First-principles data

With DFT-HSE06, we obtain for Sc3TiN4 [Cmmm] a DOS within ~0.2 eV of EF of 0.143 states/eV per atom, an isotropic shear modulus μ (Hill approximation) of 188.4 GPa, a VRH Young's modulus of 447.9 GPa, a Poisson's ratio νH in the Hill approximation of 0.189, a longitudinal sound velocity vl (polycrystalline) of 10.29 km s⁻¹ and a polycrystalline shear wave velocity of 6.371 km s⁻¹.

Calculations on NbV3Pd8 [C2/m] with PET-MAD-S 1.6 (machine-learned potential) yield a formation energy from the elements of -0.3 eV/atom.

Calculations on Mg3BN3 [P63/mmc] with DFT-r2SCAN yield a lowest ω_opt(Γ) (< 0 if imaginary) of 52.69 cm-1, a relative permittivity εr (electronic contribution, averaged over directions) of 3.836 and a static refractive index n(0) averaged over directions of 1.958.

Calculations on Pt4Al3Ga [Im-3m] with DFT-r2SCAN (remark: doubtful: the cell and its end members may not have kept one structure) yield an E_mix (ref. PtAl and PtGa, both Pm-3m) of 7.011 meV per atom.

With DFT-PBEsol, we obtain for BeZn5SSe5 [Pm] (at 0.5 GPa) a static relative permittivity of 10.

With DFT-r2SCAN, we obtain for LaCoSi2 [Cmcm] (remark: doubtful) a cell volume per atom of 18 Å3/atom.

Calculations on LaHfPt2Ge2 [P-3m1] with DFT-PBEsol yield an ab-plane ρ × λ of 23.85 10⁻¹⁶ Ω m², a ρλ along the c-axis of 14.94 10⁻¹⁶ Ω m², a Poisson's ratio νH in the Hill approximation of 0.317, a longitudinal sound velocity vl (polycrystalline) of 4.107 km s⁻¹, a polycrystalline shear wave velocity of 2.126 km s⁻¹ and a Debye temperature from elastic constants of 263.3 K.

With DFT (LDA), we obtain for Ta8Hg [I4/mmm] a cell volume per atom of 18 Å3/atom.

Calculations on damiaoite (PtIn2) with DFT-PBEsol yield a DOS within ~0.2 eV of EF of 0.377 states/eV per atom and an average band velocity magnitude at EF of 11.43 10⁵ m/s.

Calculations on Mg3ZnO4 [Pm-3m] (-4.5% uniaxial strain along [111]) with WC yield a calculated band gap of 2.4 eV.

Calculations on HfBe2 [P6/mmm] with HISS (remark: without LO-TO splitting) yield a highest Γ-point phonon frequency of 631 cm-1.

Calculations on ZrOHI [R-3m] with r²SCAN+D3(BJ) yield a lowest ω_opt(Γ) (< 0 if imaginary) of 56.08 cm-1.

With DFT-PBEsol, we obtain for La2CuAuZn4Ge2 [Amm2] a DOS within ~0.4 eV of EF of 0.400 states/eV per atom.

Calculations on Ni2SnSb [P-6m2] (-1.2% biaxial strain in the (0001) plane) with DFT-PBEsol yield an electron-phonon resistivity at 300 K of 8 μΩ-cm.

With DFT-HSE06, we obtain for wolframite-type MgMoO4 [P2/c] a cell volume per atom of 11 Å3/atom. When MgMoO4 (C2/m) is measured, the volume is 13.23 Å³/atom (293 K, diffraction).

Calculations on TaWS3Se [P3m1] with SCAN+rVV10 yield a cell volume per atom of 19 Å3/atom.

Calculations on LaSc2Ni [P4/mmm] with DFT-r2SCAN yield a formation energy from the elements of -0.2 eV/atom.

With DFT-HSE06, we obtain for LiCuGa2Se3S [Cm] a formation energy from the elements of -0.8 eV/atom.

With DFT-HSE06, we obtain for Cs2NaZnF6 [Fm-3m] (at 8 GPa) a cell volume per atom of 15 Å3/atom.

Calculations on InGaAl2N4 [Amm2] (-1% biaxial strain in the (001) plane) with DFT-r2SCAN yield a cell parameter a of 3.188 Å, a b lattice parameter of 6.393 Å, a unit cell dimension c of 9.240 Å, a calculated density of 5.194 g/cc, an average nearest-neighbor distance of 1.923 Å and a min. In–1NN distance of 2.088 Å.

With DFT-HSE06, we obtain for CaAl2P2 [R-3m] a cell volume per atom of 21 Å3/atom.

Calculations on Pb2Ge2S3Se [R-3m] with DFT-PBEsol yield a cell volume per atom of 23 Å3/atom.

Calculations on Ag4TeSe [P4mm] with r²SCAN+D3(BJ) yield a relative permittivity εr (electronic contribution, averaged over directions) of 9.849 and a static refractive index n(0) averaged over directions of 3.138.

With DFT-r2SCAN, we obtain for Ti3Ag4 [I4/mmm] a formation energy from the elements of 0.0 eV/atom.

With AM05, we obtain for CsLiSO4 [F-43m] a static relative permittivity of 6.

With optB88-vdW, we obtain for Ba2GaAl [R3m] (remark: without LO-TO splitting) a highest Γ-point phonon frequency of 267 cm-1.

With DFT-r2SCAN, we obtain for Cd2HgZnTe4 [Pm] a Cd–neighbour distance averaged over the 4 closest atoms of 2.835 Å and a Hg–neighbour distance averaged over the 4 closest atoms of 2.827 Å.

With HISS, we obtain for Cd6S2Te3Se [P1] a cell volume per atom of 30 Å3/atom.

With rMS-RPBEl, we obtain for TaSi [P213] a cell volume per atom of 16 Å3/atom.

Calculations on HfNiCuAl [Imm2] with DFT-PBEsol yield a DOS within ~0.4 eV of EF of 0.457 states/eV per atom and a highest Gamma-point phonon wavenumber of the calculated cell of 291.3 cm-1.

With r²SCAN+SOC, we obtain for Ba2Cd3AgGe4 [C222] (remark: doubtful) a DOS within ~0.2 eV of EF of 0.188 states/eV per atom.

Calculations on CaMg3Se4 [Pm-3m] with PET-OMAD-S (machine-learned potential) yield a B0 of 62 GPa.